We ran DFT-r2SCAN on a Se_O center (site 3 of 5) in orthorhombic BaTiO₃ (C222₁, No. 20) (substitution level 1/18) and found that its cell length a is 5.909 Å, its unit-cell parameter b is 10.04 Å, its c lattice constant is 14.44 Å, its average distance from the dopant site to its 2 nearest neighbors is 2.586 Å and its lattice volume change on a per-atom basis is 7.206 %. When tetragonal Cr₈N (P4₂/mnm, No. 136) is calculated with DFT-r2SCAN, the cell length a is 8.280 Å, the c lattice constant is 2.838 Å, the ρ is 7.341 g/cm³, the mean NN distance is 2.097 Å and the min. internuclear distance is 1.861 Å. When a Hg_Al center (8-fold site) in tetragonal BaGa₄Al₃ (P4/mmm, No. 123) (substitution level 1/12) is calculated with DFT-r2SCAN, the cell length a is 4.721 Å, the c lattice constant is 7.812 Å, the average distance from the dopant site to its 8 nearest neighbors is 2.766 Å and the lattice volume change on a per-atom basis is 0.915 %. In the lab, Rb2Te5 (C2/m) shows a = 12.144, b = 9.124, c = 5.75 Å (experimental cell quoted from ICSD 30734, on the paper's own axes). We ran DFT-HSE06 on monoclinic Rb₂Te₅ (C2/m, No. 12) and found that its cell length a is 11.74 Å, its unit-cell parameter b is 9.350 Å, its c lattice constant is 5.788 Å, its ρ is 4.724 g/cm³, its mean NN distance is 3.080 Å and its ∠(a, c) of the conventional cell is 116.5 deg. When a B_O center in cubic La₃GaO (Pm3̄m, No. 221) (substitution level 1/8) is calculated with DFT-r2SCAN, the cell length a is 5.051 Å, the average distance from the dopant site to its 6 nearest neighbors is 2.556 Å and the lattice volume change on a per-atom basis is 2.530 %. When a Co_Cr center in tetragonal CrNi₅Cu₂ (I4/mmm, No. 139) (substitution level 1/4) is calculated with DFT-r2SCAN, the cell length a is 3.538 Å, the c lattice constant is 13.96 Å, the average distance from the dopant site to its 12 nearest neighbors is 2.463 Å and the lattice volume change on a per-atom basis is -0.149 %. When a Li_C center in rhombohedral graphite (C) (substitution level 1/50) is calculated with r2SCAN+rVV10, the cell length a is 2.462 Å, the c lattice constant is 10.20 Å and the average distance from the dopant site to its 3 nearest neighbors is 2.070 Å. We ran DFT-r2SCAN on monoclinic V₃SnO₈ (P2, No. 3) and found that its cell length a is 4.536 Å, its unit-cell parameter b is 5.501 Å and its c lattice constant is 4.927 Å. We ran DFT-HSE06 on N substituting for O (next to 1 Hf, 2 La and 1 Sr) in SrLa2HfO6 (R3) (1 in 18) and found that its cell length a is 6.005 Å, its c lattice constant is 15.36 Å, its average distance from the dopant site to its 4 nearest neighbors is 2.408 Å and its lattice volume change on a per-atom basis is 0.538 %. We ran DFT-r2SCAN on trigonal HfPd₂P₂ (P3̄m1, No. 164) and found that its cell length a is 3.900 Å, its c lattice constant is 6.200 Å, its ρ is 9.219 g/cm³, its mean NN distance is 2.434 Å and its min. internuclear distance is 2.370 Å. When a Hf_U center in hexagonal UReB₃ (P6₃/mmc, No. 194) (substitution level 1/6) is calculated with DFT-r2SCAN, the cell length a is 5.048 Å, the c lattice constant is 5.075 Å, the average distance from the dopant site to its 12 nearest neighbors is 2.627 Å and the lattice volume change on a per-atom basis is -0.928 %. When orthorhombic Ta₅Pt (Cmmm, No. 65) is calculated with DFT-r2SCAN, the cell length a is 3.348 Å, the unit-cell parameter b is 13.55 Å, the c lattice constant is 4.605 Å, the ρ is 17.48 g/cm³, the mean NN distance is 2.798 Å and the min. internuclear distance is 2.792 Å. We ran DFT-r2SCAN on an Al_Ni center (12-fold site) in trigonal Ti₅Ni₇ (P3̄m1, No. 164) (substitution level 1/21) and found that its cell length a is 4.798 Å, its c lattice constant is 7.755 Å, its average distance from the dopant site to its 12 nearest neighbors is 2.642 Å and its lattice volume change on a per-atom basis is 1.115 %. When an Ag_Pd center (site 3 of 7) in orthorhombic Fe₃Pd₁₃ (Amm2, No. 38) (substitution level 1/26) is calculated with DFT-r2SCAN, the cell length a is 7.699 Å, the unit-cell parameter b is 7.651 Å, the c lattice constant is 7.944 Å, the average distance from the dopant site to its 12 nearest neighbors is 2.785 Å and the lattice volume change on a per-atom basis is 0.429 %. When a W_Ti center in LiNbO3-type ZnTiO₃ (substitution level 1/8) is calculated with DFT-r2SCAN, the cell length a is 5.110 Å, the c lattice constant is 13.77 Å, the average distance from the dopant site to its 3 nearest neighbors is 1.975 Å and the lattice volume change on a per-atom basis is 0.767 %. When a Ga_Ge center in hexagonal Bi₂Ge₃O₉ (P6₃/m, No. 176) (substitution level 1/6) is calculated with DFT-r2SCAN, the cell length a is 6.937 Å, the c lattice constant is 9.977 Å, the average distance from the dopant site to its 4 nearest neighbors is 1.831 Å and the lattice volume change on a per-atom basis is -1.182 %. When In5AlN4As2 (P3m1) is calculated with DFT-r2SCAN, the cell length a is 3.664 Å and the c lattice constant is 18.89 Å. We ran DFT-PBEsol on a (110) film of CoV (about 10 Å thick) and found that its cell length a is 2.858 Å, its unit-cell parameter b is 4.042 Å, its mean NN distance is 2.406 Å and its vertical distance between the top and bottom atoms is 8.219 Å. When S substituting for N (next to 1 Ga and 3 In) in In2GaN3 (C2221) (1 in 12) is calculated with DFT-r2SCAN, the cell length a is 4.941 Å, the unit-cell parameter b is 14.64 Å, the c lattice constant is 4.912 Å, the average distance from the dopant site to its 4 nearest neighbors is 2.432 Å and the lattice volume change on a per-atom basis is 5.378 %. We ran r2SCAN+rVV10 on a Sb_Te center (site 6 of 7) in trigonal Mo₃VSeTe₇ (P3m1, No. 156) (substitution level 1/21) and found that its cell length a is 3.512 Å, its c lattice constant is 28.06 Å, its average distance from the dopant site to its 3 nearest neighbors is 2.778 Å and its lattice volume change on a per-atom basis is -0.388 %. We ran DFT-r2SCAN on a Nb_Mo center in orthorhombic MoRu₅ (Amm2, No. 38) (substitution level 1/6) and found that its cell length a is 4.308 Å, its unit-cell parameter b is 2.730 Å, its c lattice constant is 14.17 Å, its average distance from the dopant site to its 12 nearest neighbors is 2.731 Å and its lattice volume change on a per-atom basis is 0.451 %. When Si substituting for Ge in La3In4Ge (I4/mcm) (1 in 4) is calculated with DFT-r2SCAN, the cell length a is 8.674 Å, the c lattice constant is 12.18 Å, the average distance from the dopant site to its 6 nearest neighbors is 3.152 Å and the lattice volume change on a per-atom basis is -0.099 %. We ran DFT-PBEsol on Pb4Cd3S3Se4 (Cm) and found that its cell length a is 12.91 Å, its unit-cell parameter b is 5.897 Å, its c lattice constant is 9.222 Å, its ρ is 7.563 g/cm³, its mean NN distance is 2.764 Å and its ∠(a, c) of the conventional cell is 99.31 deg. We ran DFT-r2SCAN on Mg3Sc12Zr (P4/mmm) and found that its cell length a is 4.630 Å and its c lattice constant is 18.14 Å. We ran DFT-r2SCAN on trigonal In₂CuAu₃Sn₃ (P3m1, No. 156) and found that its cell length a is 4.609 Å, its c lattice constant is 11.19 Å, its ρ is 10.01 g/cm³, its mean NN distance is 2.763 Å and its min. internuclear distance is 2.662 Å. We ran DFT-r2SCAN on hexagonal RuPt (P6̄m2, No. 187) and found that its cell length a is 2.756 Å and its c lattice constant is 4.399 Å. We ran DFT-r2SCAN on tetragonal Sc₄TiAl₃ (P4/mmm, No. 123) and found that its cell length a is 4.816 Å and its c lattice constant is 6.843 Å. We ran DFT-r2SCAN on a B_Si center in Fe-langasite Sr₃Fe₃Si₂NbO₁₄ (substitution level 1/6) (remark: not the ground state) and found that its cell length a is 8.275 Å, its c lattice constant is 5.129 Å, its average distance from the dopant site to its 4 nearest neighbors is 1.500 Å and its lattice volume change on a per-atom basis is -1.238 %. We ran DFT-r2SCAN on a Bi_Te center in tetragonal Cu₂CdGeTe₄ (I4̄2m, No. 121) (5% Bi substitution) and found that its cell length a is 6.184 Å, its c lattice constant is 12.01 Å, its average distance from the dopant site to its 4 nearest neighbors is 2.691 Å and its lattice volume change on a per-atom basis is 0.205 %. We ran DFT-HSE06 on rhombohedral Ba₂BiNbO₆ (R3̄, No. 148) and found that its cell length a is 6.073 Å and its c lattice constant is 14.68 Å. When monoclinic Hf₃Zr₂Ti₂N₇ (C2/m, No. 12) is calculated with DFT-r2SCAN, the cell length a is 10.01 Å, the unit-cell parameter b is 4.482 Å, the c lattice constant is 7.072 Å, the ρ is 9.645 g/cm³, the mean NN distance is 2.196 Å and the ∠(a, c) of the conventional cell is 98.19 deg. We ran DFT-HSE06 on tetragonal FeAl₃ (P4₂/mnm, No. 136) and found that its cell length a is 6.204 Å and its c lattice constant is 6.265 Å.